Mo3PtTe8 (#25) / rVV10 / lattice parameter along the a axis 3.611 Å / unit-cell parameter b 14.13 Å / c 6.324 Å / crystallographic density Dx 7.739 g/cc / nearest-neighbor distance averaged over all atoms 2.768 Å / mean Te–neighbor distance (3 nearest neighbors) 2.783 Å
ordered HgSe0.4Te0.6 (#8), Ag_Hg (site 5 of 5), sublattice concentration 1/15 / PBE / lattice parameter along the a axis 7.933 Å / unit-cell parameter b 4.584 Å / c 18.86 Å / mean dopant–neighbour distance over the 4 closest atoms 2.758 Å / atomic volume change ΔΩ/Ω0 -1.190 %
rhombohedral BiFeO3 (R3c) / PBE (remark: not the ground state) / lattice parameter along the a axis 5.570 Å / c 13.87 Å / crystallographic density Dx 8.361 g/cc / nearest-neighbor distance averaged over all atoms 2.060 Å / mean Fe–neighbor distance (6 nearest neighbors) 2.023 Å [lab value: a = 5.572, c = 13.835 Å (10 K, diffraction), density 8.37 g/cm³]
Ga4Al3Sb7 (R3m) / r²SCAN / lattice parameter along the a axis 4.353 Å / c 74.52 Å
vanadium diselenide (VSe2) (#164) / PBE+D3(BJ) / lattice parameter along the a axis 3.294 Å / c 5.991 Å [lab value: a = 3.353, c = 6.101 Å (CdI2 type)]
Co3Mo (#221) / PBEsol / lattice parameter along the a axis 3.548 Å / crystallographic density Dx 10.14 g/cc / nearest-neighbor distance averaged over all atoms 2.509 Å / shortest interatomic distance 2.509 Å
Ca3O8P2 (#166) / r²SCAN / lattice parameter along the a axis 5.245 Å / c 18.67 Å / crystallographic density Dx 3.474 g/cc / nearest-neighbor distance averaged over all atoms 1.714 Å / mean P–neighbor distance (4 nearest neighbors) 1.538 Å [lab value: a = 5.251, c = 18.692 Å (300 K, synchrotron powder X-ray diffraction), density 3.447 g/cm³ (γ (tuite), polycrystal, natural mineral, X-ray density for ideal composition, synchrotron X-ray diffraction)]
B20 CoSi (P213), Sn substituting for Si, 1 in 16 / r²SCAN / lattice parameter along the a axis 4.426 Å / mean dopant–neighbour distance over the 13 closest atoms 2.621 Å / atomic volume change ΔΩ/Ω0 2.935 %
TiSnS2Se2 (Cm) / PBE+D3(BJ) / lattice parameter along the a axis 13.36 Å / unit-cell parameter b 3.547 Å / c 6.434 Å / crystallographic density Dx 4.825 g/cc / nearest-neighbor distance averaged over all atoms 2.506 Å / angle between the a and c axes of the conventional cell 118.6 deg
ordered Cd0.2Zn0.8S0.8Te0.2 (#8), Ga_Zn (site 2 of 4), sublattice concentration 1/12 / PBE / lattice parameter along the a axis 7.008 Å / unit-cell parameter b 4.046 Å / c 16.71 Å / mean dopant–neighbour distance over the 4 closest atoms 2.612 Å / atomic volume change ΔΩ/Ω0 1.429 %
zinc-blende CdSe (F-43m) / r²SCAN / lattice parameter along the a axis 6.138 Å [lab value: a = 6.05 Å (β (cubic))]
FeZr2 (#140) / r²SCAN / lattice parameter along the a axis 6.226 Å / c 5.748 Å [lab value: a = 6.385, c = 5.596 Å (diffraction)]